DFT results

Task: estimate the PET-MAD-S 1.6 (machine-learned potential) result for MgCdSe2 (R-3m).
Answer: B_0 65 GPa

Q: What does r2SCAN give for orthorhombic Ta2VTiSi4 (Pmm2) (+4.5% [010]/[001] shear strain)?
A: The DOS within ~0.2 eV of E_F is 0.422 states/eV per atom, the strain energy E_s is 12.26 meV atom⁻¹ and the shear stress is 5.773 GPa.

Task: estimate the PET-MAD-S 1.6 (machine-learned potential) result for monoclinic BaSb2 (P21/m) (uniaxially strained by -1.2% along [001]) (remark: doubtful: it relaxed to a cell whose proportions differ from the given one's by over 8%).
Answer: atomic volume 36.0 Å³/atom

Task: estimate the PBE+D3 result for vacancy-ordered double perovskite cesium tin(IV) iodide (under biaxial strain of +1% in the (110) plane).
Answer: strain energy E_s 0.648 meV atom⁻¹ and average in-plane normal stress (+ tensile, − compressive) 0.218 GPa

Q: What does PET-OMat-S (machine-learned potential) give for hexagonal SiGe (P-6m2) (uniaxially strained by -0.8% along [11-20])?
A: The lowest optical phonon frequency at Γ (imaginary shown as negative) is 51.72 cm-1.

Q: What does PBEsol give for Sr2ZrRuO6 (C2/m) (+3% uniaxial strain along [100], other dimensions held)?
A: The calculated VBM–CBM gap is 0.00 eV.

Q: What does WC give for C15 RbBi2 (remark: doubtful: the k-mesh, or the interpolation on it, may be too coarse)?
A: The DOS within ~0.2 eV of E_F is 0.678 states/eV per atom.

Task: estimate the PBEsol result for Sn3Si3N8 (P-6) (remark: doubtful).
Answer: orientationally averaged effective hole mass (harmonic average) 1.478 m0

Task: estimate the r2SCAN result for orthorhombic Fe2SiP (Pmc21) (magnetic moments reversed on every other (100) plane).
Answer: calculated VBM–CBM gap 0.00 eV

Task: estimate the PBEsol result for orthorhombic Fe7Co (Immm).
Answer: ΔE_f 0.00 eV/atom

Task: estimate the SevenNet-0 (machine-learned potential) result for orthorhombic GaSn (Imm2).
Answer: ΔE_f 0.03 eV/atom

Q: What does PET-OMAD-S (machine-learned potential) give for monoclinic Ga8As5Sb3 (Cm) (uniaxially strained by +1% along [001])?
A: The strain energy E_s is 0.648 meV atom⁻¹ and the σ_uniaxial (tensile > 0) is 0.842 GPa.

Q: What does PBE give for orthorhombic Ti2GaAl (Cmmm)?
A: The cell parameter a is 5.630 Å, the b is 8.061 Å, the unit-cell parameter c is 2.824 Å, the ρ is 4.988 g cm⁻³, the average distance from each atom to its closest neighbor is 2.815 Å and the smallest first-neighbour distance of aluminum is 2.815 Å.

Q: What does PBEsol+D3(BJ) give for beta-indium monoselenide (P63/mmc) (under biaxial strain of +1.5% in the (0001) plane)?
A: The atomic volume is 28.7 Å³/atom.

Q: What does HSE06 give for cubic ScGaN2 (Fd-3m)?
A: The calculated VBM–CBM gap is 2.55 eV.

Q: What does PBEsol give for TiSiO4 (Cmmm) (on the lattice of SnSiO4) (remark: without LO-TO splitting)?
A: The highest optical phonon frequency at Γ is 753 cm-1.

Q: What does PET-OMat-S (machine-learned potential) give for rhombohedral ScTaP2Cl2 (R-3m) (remark: without LO-TO splitting)?
A: The highest optical phonon frequency at Γ is 322 cm-1.

Q: What does r2SCAN give for monoclinic In4PO4I (C2/m) (uniaxially strained by +2% along [100])?
A: The atomic volume is 19.1 Å³/atom.

Task: estimate the PBE0 result for monoclinic In2B3N5 (C2).
Answer: calculated lowest direct bandgap 4.462 eV

Task: estimate the r2SCAN result for NaAgFe2O3 (P212121).
Answer: calculated band gap on the k-point mesh, which may exceed the true gap (0 if below 0.1 eV) 0.00 eV

In experiments on Mg2GeO4 (Fd-3m), the volume is 10.01 Å³/atom (diffraction).
Task: estimate the PBEsol result for Mg2GeO4 (Fd-3m).
Answer: atomic volume 10.1 Å³/atom

Task: estimate the PBEsol result for cubic LiAlFe4Se8 (F-43m) (lattice fixed to that of LiAlCo4Se8).
Answer: average distance from each atom to its closest neighbor 2.370 Å and average nearest-neighbor distance at the 6-coordinate Fe site 2.392 Å

Task: estimate the PBEsol result for wurtzite gallium phosphide (P63mc) (under biaxial strain of +4.5% in the (11-20) plane).
Answer: ε_zz (z normal to the (11-20) plane) -1.925 %

Q: What does PBEsol give for CrFeHgZn (P4mm) (at 4 GPa) (remark: not the ground state)?
A: The DOS within ~0.2 eV of E_F is 0.815 states/eV per atom, the average v_F is 2.050 10⁵ m/s, the spin polarisation near the Fermi level is -50.78 % and the largest single-site spin moment (m_max) is 2.777 μB.

Q: What does PBE give for trigonal YAlP2 (P3m1) (remark: without LO-TO splitting)?
A: The highest optical phonon frequency at Γ is 393 cm-1.

Task: estimate the PBE result for trigonal TiMoC (P3m1) (+1% uniaxial deformation along [0001], cell otherwise fixed).
Answer: calculated VBM–CBM gap 0.00 eV

Q: What does PBEsol give for TaMoN (P4/nmm)?
A: The ΔE_f is -0.91 eV/atom.

Task: estimate the HSE03 result for rhombohedral PbFe2HfO6 (R3).
Answer: calculated lowest direct bandgap 2.545 eV and largest single-site spin moment (m_max) 4.139 μB

Q: What does PBEsol give for rhombohedral In6GaSb2As5 (R3m)?
A: The ρ is 5.587 g cm⁻³, the average distance from each atom to its closest neighbor is 2.627 Å, the cell parameter a is 4.354 Å, the unit-cell parameter c is 74.79 Å and the average nearest-neighbor distance at the 4-coordinate Sb site is 2.768 Å.

Task: estimate the MACE-MPA-0 (machine-learned potential) result for rhombohedral Mg4CuO5 (R-3m) (remark: without LO-TO splitting).
Answer: highest optical phonon frequency at Γ 618 cm-1

Q: What does PBE give for orthorhombic RuTiS4 (Cmmm) (P = 10 GPa)?
A: The atomic volume is 17.3 Å³/atom.

Q: What does r2SCAN give for tetragonal In2BAlN4 (I-4)?
A: The calculated VBM–CBM gap is 1.82 eV.